{"compound": "δ′-NNb", "observed": "volume 10.55 Å³/atom (diffraction)", "method": "AM05", "volume [Å³ per atom]": 10.5}
{"compound": "Cd2S2Se3Zn3", "space_group": "#160", "method": "PET-OMAD-S (machine-learned potential)", "volume [Å³ per atom]": 23.3}
{"compound": "WO2Cl2", "space_group": "Pmc21", "method": "LDA", "volume [Å³ per atom]": 22.2}
{"compound": "barium silver copper sulfide Ba2AgCuS4", "space_group": "#123", "method": "r2SCAN", "volume [Å³ per atom]": 25.3}
{"compound": "nickel germanide NiGe", "space_group": "#194", "observed": "NiGe (Pnma): volume 13.40 Å³/atom (diffraction)", "method": "MS2", "volume [Å³ per atom]": 13.5}
{"compound": "Cd5SSe5Zn", "space_group": "#146", "system": "+1% biaxial strain in the (0001) plane", "method": "Stillinger-Weber (force field)", "volume [Å³ per atom]": 26.7}
{"compound": "Ba6SiGeO2", "space_group": "Imm2", "system": "at 2 GPa", "method": "vdW-DF3-opt1", "volume [Å³ per atom]": 28.8}
{"compound": "Cu2GeS2Se", "space_group": "#44", "system": "-1% biaxial strain in the (001) plane", "method": "MACE-MPA-0 (machine-learned potential)", "volume [Å³ per atom]": 19.6}
{"compound": "In", "space_group": "#166", "observed": "In (I4/mmm): volume 26.14 Å³/atom (diffraction)", "method": "r2SCAN", "volume [Å³ per atom]": 26.3}
{"compound": "La3YTe4F4", "space_group": "P2/m", "method": "PET-MAD-S 1.6 (machine-learned potential)", "volume [Å³ per atom]": 27.3}
{"compound": "barium zinc silicide BaZnSi", "space_group": "#194", "observed": "volume 26.90 Å³/atom (diffraction)", "method": "optB86b-vdW", "volume [Å³ per atom]": 26.5}
{"compound": "RbAuTe", "space_group": "P63/mmc", "observed": "volume 32.81 Å³/atom (diffraction)", "method": "PBEsol", "volume [Å³ per atom]": 32.9}
{"compound": "GeMg4N8Si3", "space_group": "#1", "system": "+1.2% uniaxial strain along [010]", "method": "PBEsol", "volume [Å³ per atom]": 11.0}
{"compound": "tin selenide SnSe2", "space_group": "#166", "observed": "SnSe2 (P-3m1): volume 25.73 Å³/atom (diffraction)", "method": "rVV10", "volume [Å³ per atom]": 27.5}
{"compound": "ordered Sn2Se2.5S0.5", "space_group": "#10", "method": "HSE06+D3(BJ)", "volume [Å³ per atom]": 24.1}
{"compound": "Cl3CuF3LiSr", "space_group": "#1", "method": "SevenNet-0 (machine-learned potential)", "remark": "not the ground state", "volume [Å³ per atom]": 17.7}
{"compound": "CaIn4Sb2", "space_group": "R-3m", "method": "PBEsol", "volume [Å³ per atom]": 26.8}
{"compound": "scheelite-type CaMoO4", "space_group": "I41/a", "observed": "volume 12.98 Å³/atom (diffraction)", "method": "HSE06", "volume [Å³ per atom]": 13.1}
{"compound": "C15 Cr2Ti", "system": "-3% biaxial strain in the (001) plane", "observed": "unstrained Cr2Ti (P63/mmc): volume 14.05 Å³/atom (diffraction)", "method": "MACE-MPA-0 (machine-learned potential)", "volume [Å³ per atom]": 13.3}
{"compound": "lithium lutetium ruthenium oxide LiLu2RuO6", "space_group": "#14", "method": "PBEsol", "volume [Å³ per atom]": 10.7}
{"compound": "CuPt-ordered In0.5Ga0.5As", "space_group": "#160", "method": "PET-OMAD-S (machine-learned potential)", "volume [Å³ per atom]": 25.5}
{"compound": "MgAl2Se4", "space_group": "I-42m", "method": "r2SCAN", "volume [Å³ per atom]": 25.2}
{"compound": "magnesium aluminum indium selenide Mg2Al3InSe8", "space_group": "#166", "method": "r2SCAN", "volume [Å³ per atom]": 23.2}
{"compound": "zinc-blende CGe", "space_group": "#216", "method": "GFN1-xTB (tight binding)", "volume [Å³ per atom]": 12.4}